Computed values

anhydrite II (calcium sulfate) was studied in DFT (PBEsol), where its electron effective mass equals 0.52 m_e.
Ga4TeSe2S in Cm was studied in DFT (PBE), where its mean first-shell distance at the Ga site equals 3.301 Å.
Within MACE-MPA-0 (machine-learned potential), Na6GeSe in P-6m2 is found to have an elastic constant C44 of 6.65 GPa.
TaSiC2 in Pm was studied in PET-OMat-S (machine-learned potential), where its lowest optical phonon frequency at Γ (imaginary shown as negative) equals 53.87 cm-1.
delafossite copper indium oxide was studied in DFT (r2SCAN) (remark: without LO-TO splitting), where its ω_max(Γ) equals 669 cm-1. Experiment gives CuInO2 (R-3m) a highest zone-centre phonon of 678 cm⁻¹ (3-layer polytype, powder, Raman).
Within MACE-MPA-0 (machine-learned potential), Pb2TiSnO6 in I4mm (+0.8% biaxial strain in the (001) plane) is found to have a ΔE vs. the undeformed cell of 1.042 meV/atom and an average in-plane stress (σxx + σyy)/2 (tensile > 0) of 1.546 GPa.
BYNO (Ba2YNbO6) in Fm-3m was studied in DFT (PBEsol), where its atomic volume equals 14.9 Å³/atom. Experiment gives it a volume of 14.99 Å³/atom (diffraction).
Within DFT (PBEsol), HfMoN in P3m1 is found to have a density of 11.85 g/cm³, a nearest-neighbor distance averaged over all atoms of 2.145 Å, an a-axis lattice constant of 3.130 Å, a lattice parameter c of 4.766 Å and an average nearest-neighbor distance at the 6-coordinate N site of 2.158 Å.
Within revPBE, rutile titanium dioxide (+1% (001) biaxial strain, out-of-plane dimension fixed) is found to have a lowest optical phonon frequency at Γ (imaginary shown as negative) of -169.4 cm-1, an average high-frequency dielectric constant of 7.787 and an orientationally averaged refractive index in the long-wavelength limit of 2.791. In experiments on unstrained TiO2 (rutile, P42/mnm), the electronic permittivity is 7.37 (weighted mean over directions) and the refractive index is 2.7 (in air).
Within PET-OMat-S (machine-learned potential), MgCo3Ni3Sn6 in Cmm2 ((001) in-plane biaxial strain of +0.8%) is found to have an atomic volume of 16.7 Å³/atom.
rutile NiF2 in P42/mnm was studied in hybrid DFT (HSE06), where its computed band gap equals 5.98 eV. In experiments on it, the band gap is 9.0 eV.
Within DFT (PBE), InAl3O6 in R3 (remark: doubtful: it includes the strain energy of another functional's geometry) is found to have a formation energy from the elements of -2.54 eV per atom.